Computed values

SnPbSi2Ge4 (I-4), -2% biaxial strain in the (001) plane
functional: HSE06
calculated direct band gap: 0.755 eV

CoNi₃SiPb₃ (Pm, no. 6)
functional: r2SCAN
cell volume per atom: 17.0 Å3/atom

Eu4In2C (I41/amd)
functional: PBE+U
ΔH_f: -0.09 eV/atom

GeSi3C3Sn (Pm), at 10 GPa
functional: LDA
cell volume per atom: 12.9 Å3/atom

SnSi7C8 (Pm)
functional: PBEsol
hole effective mass (harmonic mean over directions): 0.656 m₀

SiO₂ (I4/mmm, no. 139), -2% strain applied along the [100] axis
functional: PBEsol
cell volume per atom: 17.5 Å3/atom
measured: unstrained SiO2 (P3221): volume = 12.57 Å³/atom (diffraction)

Co₄GeSi₃ (R3, no. 146)
functional: r2SCAN
cell volume per atom: 10.9 Å3/atom

V4Ni4GeSi3 (Pm)
functional: r2SCAN
remark: doubtful: it includes the strain energy of another functional's geometry
ΔH_f: -0.54 eV/atom